DFT results

Formula & Symmetry & Case & measured & Method & Remark & Result \\
\hline
Sr2Ca2Mg2AsP3 & Cm & +1.5% [001]/[010] shear strain & - & DD-r2SCANH & - & calculated lowest direct band-gap energy E_dir 2.397 eV \\
2-manganese tetraphosphide & - & under biaxial strain of +2% in the (010) plane & unstrained MnP4 (monoclinic 8-layer (8L), C2/c): band gap = 0.28 eV (single crystal, thermal gap, twice the resistivity activation energy, resistivity vs temperature) & rev-vdW-DF2 & - & calculated lowest direct band-gap energy E_dir 0.653 eV \\
BiTlF6 & R-3 & under biaxial strain of +1.2% in the (10-10) plane & - & DFT (PBEsol) & - & calculated lowest direct band-gap energy E_dir 2.884 eV \\
Li2SiF6 (lithium fluorosilicate) & P-31m & same cell size and shape as Li2TiF6 & - & HSE06 hybrid DFT & - & calculated lowest direct band-gap energy E_dir 10.52 eV \\
NaCuInGaTe4 & I-4 & - & - & vdW-DF-cx & - & calculated lowest direct band-gap energy E_dir 0.394 eV \\
MgGeN2 (magnesium germanium nitride) & R3m & - & MgGeN2 (Pna21): band gap = 4.28 eV (film, optical transmittance) & DFT-LDA & - & calculated lowest direct band-gap energy E_dir 0.198 eV \\
Ca3ZnO4 & Pm & - & - & HSE06 hybrid DFT & - & calculated lowest direct band-gap energy E_dir 3.747 eV \\
Sr4GeS5 & I4/mmm & - & - & DD-RSH-CAM & - & calculated lowest direct band-gap energy E_dir 2.033 eV \\
BaMgAg2V2O8 & P-3 & - & - & HSE06 hybrid DFT & - & calculated lowest direct band-gap energy E_dir 4.700 eV \\
MgCN2 (magnesium cyanamide) & P63/mmc & under uniaxial strain of -3.6% in the [1-100] direction, other dimensions fixed & - & TASK & - & calculated lowest direct band-gap energy E_dir 5.451 eV \\
NaCl-type magnesium selenide & - & +3.6% [110]/[001] shear strain & unstrained MgSe (zinc blende, F-43m): band gap = 4.05 eV (300 K) & HSE06 hybrid DFT & - & calculated lowest direct band-gap energy E_dir 3.404 eV; strain energy 3.834 meV atom⁻¹; shear stress component 1.686 GPa \\
Li2ZnThTe4 & P2/m & - & - & CAM-B3LYP & - & calculated lowest direct band-gap energy E_dir 3.875 eV \\
RbCd2BO3Br2 & R32 & same cell size and shape as RbZn2BO3Br2 & - & r2SCAN meta-GGA & - & calculated lowest direct band-gap energy E_dir 3.709 eV \\
zinc-blende aluminum arsenide & F-43m & under uniaxial strain of +3% in the [110] direction, other dimensions fixed & unstrained AlAs (zincblende, F-43m): smallest direct gap = 3.14 eV (300 K, transmission) & WC & - & calculated lowest direct band-gap energy E_dir 1.530 eV \\
Sr3AsBr3 & Pm-3m & - & - & HISS & - & calculated lowest direct band-gap energy E_dir 2.550 eV; harmonic average of the effective mass of holes over crystal directions 0.420 m_0; shear modulus (VRH average) 20.77 GPa; Hill Young's modulus EH 51.31 GPa; single-crystal elastic constant C11 77.76 GPa; single-crystal elastic constant C12 9.50 GPa \\
Li2ZnGeTe4 & I-42m & - & - & HSE06 hybrid DFT & - & calculated lowest direct band-gap energy E_dir 1.324 eV \\
InGaAl2N4 & P-42m & under biaxial strain of +1.6% in the (110) plane & - & MN15 & - & calculated lowest direct band-gap energy E_dir 4.559 eV \\
GeO (germanium(II) oxide) & Imm2 & - & - & Hartree-Fock & - & calculated lowest direct band-gap energy E_dir 9.315 eV \\
Ba2SrW2O9 & R-3m & - & - & SCAN0 & - & calculated lowest direct band-gap energy E_dir 5.146 eV \\
Mg2C3 (magnesium sesquicarbide) & C2/m & under biaxial strain of -1.5% in the (100) plane & - & HISS & - & calculated lowest direct band-gap energy E_dir 3.792 eV; strain energy 2.411 meV atom⁻¹; average in-plane stress (tensile positive) -2.466 GPa \\
SrMgSe4 & I222 & - & - & HSE06 hybrid DFT & - & calculated lowest direct band-gap energy E_dir 2.615 eV \\
Ca4ZnSe5 & R-3m & - & - & HSE06 hybrid DFT & - & calculated lowest direct band-gap energy E_dir 2.964 eV \\
MgHg2TeSSe & P21 & - & - & r2SCAN meta-GGA & - & calculated lowest direct band-gap energy E_dir 0.769 eV \\
ordered AlP0.875As0.125 & F-43m & same cell size and shape as Ga8P7As & - & HISS & - & calculated lowest direct band-gap energy E_dir 2.411 eV \\
Pb3ZnSTe3 & R3m & same cell size and shape as Pb3CdSTe3 & - & PBE0 & doubtful: the cells may differ in a second way, such as a distortion that only some of them made, so their differences needn't come from the stated change & calculated lowest direct band-gap energy E_dir 1.600 eV \\
Rb2TeCl4I2 & I4/m & - & - & DD-r2SCANH & - & calculated lowest direct band-gap energy E_dir 3.741 eV \\
Ba3B2Ti3O12 & P-62m & - & - & HISS & - & calculated lowest direct band-gap energy E_dir 4.970 eV \\
Al2SSe2 & C2/m & - & - & r2SCAN+D4 & - & calculated lowest direct band-gap energy E_dir 2.458 eV \\
Mo3S5Se & P3m1 & - & - & rVV10 & - & calculated lowest direct band-gap energy E_dir 1.057 eV \\
TiSn3S3Se5 & P3m1 & - & - & HSE06 hybrid DFT & - & calculated lowest direct band-gap energy E_dir 1.113 eV \\
anticotunnite lithia & - & under biaxial strain of +2.4% in the (001) plane & - & PBE0 & - & calculated lowest direct band-gap energy E_dir 7.954 eV \\
stannite-type Cu2ZnSiTe4 & - & at 3 GPa & Cu2ZnSiTe4 (tetragonal, I-42m) at ambient pressure: band gap = 1.47 eV & DD-RSH-CAM & - & calculated lowest direct band-gap energy E_dir 1.413 eV \\